DFT results

PBEsol run on Ba2MgF6 (space group I4/mmm, tetragonal) finished: mean atomic volume = 14.6 A^3/atom
r2SCAN+D3(BJ)-ATM run on InAl2P2Sb (space group Imm2) finished: mean atomic volume = 24.6 A^3/atom
HSE06 run on CuNiZn2Ge (space group P2/m, monoclinic) finished: mean atomic volume = 14.2 A^3/atom
r²SCAN run on hafnium germanate (space group Cmmm, orthorhombic) finished: mean atomic volume = 10.9 A^3/atom; vs experiment: HfGeO4 (I41/a): volume 10.34 Å³/atom (diffraction)
r²SCAN run on Cu3Al (space group P63/mmc, hexagonal) finished: mean atomic volume = 12.1 A^3/atom
MACE-MPA-0 (machine-learned potential) run on Sc3Se2S2 (space group P-1, triclinic) finished: mean atomic volume = 21.3 A^3/atom
HSE06 run on In2Al3P2As3 (space group C2, monoclinic) finished: mean atomic volume = 23.8 A^3/atom
rigid-ion Morse (force field) run on perovskite manganese titanate (remark: not the ground state) finished: mean atomic volume = 10.6 A^3/atom; vs experiment: MnTiO3 (R-3): volume 10.89 Å³/atom (diffraction)
optPBE-vdW run on Ni2CuAl (space group Pmmm, orthorhombic) finished: mean atomic volume = 11.8 A^3/atom
PBEsol run on CoRhNi6Cu6 (space group Pm, monoclinic) finished: mean atomic volume = 11.1 A^3/atom
PBEsol run on cubic BaZrO3 (space group Pm-3m) finished: mean atomic volume = 14.6 A^3/atom; vs experiment: volume 14.73 Å³/atom (diffraction)
PBEsol run on Ba3CaTeSe3 (space group Amm2, orthorhombic) finished: mean atomic volume = 34.3 A^3/atom